* hexagonal BN, +2% biaxial strain in the (0001) plane: GW (G0W0@PBE) calculated Eg 4.9 eV [measured: unstrained BN (hexagonal, P63/mmc): band gap = 6.4 eV (approximate)]
* Ca4Mn6WO16 (space group Fmm2): PBE+U net magnetic moment μ 0.0 μB/atom
* TaTi (space group Cmmm), on the lattice of TiW: revTPSS near-Fermi-level density of states (DOS, window half-width ≈ 0.2 eV) 1.466 states/eV per atom, average vF 4.199 10⁵ m/s
* Ca3O4Zn (space group P4/mmm), on the lattice of Ca3CdO4: SevenNet-l3i5 (machine-learned potential) (remark: without LO-TO splitting) top zone-centre optical mode 528 cm^-1
* Cr3Mn3Pt2 (space group P-6m2), on the lattice of Mo3Mn3Pt2: DFT (PBE) (remark: doubtful) near-Fermi-level density of states (DOS, window half-width ≈ 0.2 eV) 1.103 states/eV per atom
* ordered Ga0.75Al0.25As (space group P-4m2), +1% biaxial strain in the (001) plane: DFT (PBE) (remark: without LO-TO splitting) top zone-centre optical mode 359 cm^-1
* IrSi (space group Pm-3m): DFT (PBEsol) (remark: without LO-TO splitting) top zone-centre optical mode 192 cm^-1
* HfVS4, sheet: DFT-LDA net magnetic moment μ 0.2 μB/atom
* O2Ti-II: DFT (PBE) calculated Eg 2.6 eV [measured: O2Ti (Pbcn): optical gap = 3.18 eV (nanostructure, roughly, taken as an indirect gap, at an unstated temperature, by EELS and diffuse reflectance, on a nanocrystalline powder)]
* Si4TaTi2W (space group Pmm2), -1% biaxial strain in the (100) plane: DFT (PBEsol) a-axis lattice constant 3.041 Å, b-axis lattice constant 7.979 Å, lattice constant c 4.850 Å, ρ 8.081 g/cm^3, average nearest-neighbor distance 2.599 Å, shortest Ti–X distance (X in the first shell) 2.591 Å
* Al4As4GaP (space group R3m), +2% biaxial strain in the (0001) plane: DFT (PBE) (remark: doubtful) static dielectric constant ε0 13
* O3SrZr (space group Pm-3m), on the lattice of SrTiO3: GW (G0W0@PBE) calculated Eg^dir 5.231 eV
* Ga2Pd2Sm (space group I4/mmm), -1% biaxial strain in the (110) plane: DFT-LDA near-Fermi-level density of states (DOS, window half-width ≈ 0.2 eV) 2.417 states/eV per atom, spin polarisation of the electronic states near the Fermi level 77.32 %, maximum spin magnetic moment on a single atom 5.455 μ_B, energy difference ΔE with respect to the unstrained lattice 1.575 meV/atom, mean in-plane stress σ∥ (positive = tensile) -1.287 GPa
* CHfNZr (space group R3m), +2% biaxial strain in the (0001) plane: PW91 near-Fermi-level density of states (DOS, window half-width ≈ 0.2 eV) 0.249 states/eV per atom, average vF 8.210 10⁵ m/s
* AgAlLi2 (space group Fm-3m): DFT (PBEsol) lowest optical phonon frequency at Γ (imaginary shown as negative) 135.6 cm^-1
* Sn2ZrHfO6 (space group P4/mmm): DFT (PBE) ρ 6.977 g/cm^3, average nearest-neighbor distance 2.244 Å, a-axis lattice constant 4.155 Å, lattice constant c 8.314 Å, ⟨dNN⟩ (Sn site, 12-fold coordination) 2.939 Å
* BaO6SrZr2 (space group Amm2), +4.5% biaxial strain in the (001) plane: DFT (PBE) CBM effective mass 0.48 m0
* B4Nb3V (space group Pm): DFT (PBE) formation energy -0.8 eV per atom
* MoNi (space group P4/mmm): DFT (PBEsol) volume 13 Å³ per atom
* 4H-SiC (space group P63mc), +0.75% biaxial strain in the (0001) plane: DFT (PBE) volume 11 Å³ per atom [measured: unstrained SiC (R3m): volume = 10.35 Å³/atom (diffraction)]
* CsCl-type AgMg, at 12 GPa: SCAN near-Fermi-level density of states (DOS, window half-width ≈ 0.2 eV) 0.246 states/eV per atom, average vF 13.76 10⁵ m/s
* cubic O3SrTi (space group Pm-3m), started as Pmmm: DFT (PBE) volume 12 Å³ per atom [measured: volume = 11.91 Å³/atom (diffraction)]
* NaScSn (space group F-43m): LDA (VWN) near-Fermi-level density of states (DOS, window half-width ≈ 0.2 eV) 0.260 states/eV per atom, average vF 4.048 10⁵ m/s
* InS, sheet, on the lattice of InSe: DFT-LDA electron affinity χ 5.1 eV
* ordered Sc0.5Al0.5N (space group P4/mmm): DFT (PBEsol) volume 10 Å³ per atom
* TiTa2NbC4 (space group Cmmm), +2.25% shear strain between [100] and [001]: DFT (PBEsol) near-Fermi-level density of states (DOS, window half-width ≈ 0.2 eV) 0.335 states/eV per atom, energy difference ΔE with respect to the unstrained lattice 4.913 meV/atom, shear stress τ 6.539 GPa
* Cd4Hg2S5Te (space group P3m1): DFT (PBE) ρ 5.665 g/cm^3, average nearest-neighbor distance 2.592 Å, a-axis lattice constant 4.279 Å, lattice constant c 21.05 Å, ⟨dNN⟩ (Hg site, 4-fold coordination) 2.671 Å
* Cd4Mg4SeTe7 (space group P3m1): PET-OMat-S (machine-learned potential) (remark: without LO-TO splitting) top zone-centre optical mode 258 cm^-1
* ordered Zr0.5Ti0.5O2 (space group P2_1/m): DFT (PBEsol) shortest Zr–X distance (X in the first shell) 2.008 Å, d_max from Zr to its first coordination shell 2.496 Å
* Al3As2P (space group Cmc2_1), +3% uniaxial strain along [010]: rSCAN volume 22 Å³ per atom
* Sc2Ge2Se5, sheet, +1% biaxial strain in its plane: PET-OMAD-S (machine-learned potential) energy difference ΔE with respect to the unstrained lattice 1.304 meV/atom, mean normal membrane stress (tension positive) 1.419 N/m
* CaGeMg (space group F-43m), -2% biaxial strain in the (111) plane: r2SCAN meta-GGA volume 25 Å³ per atom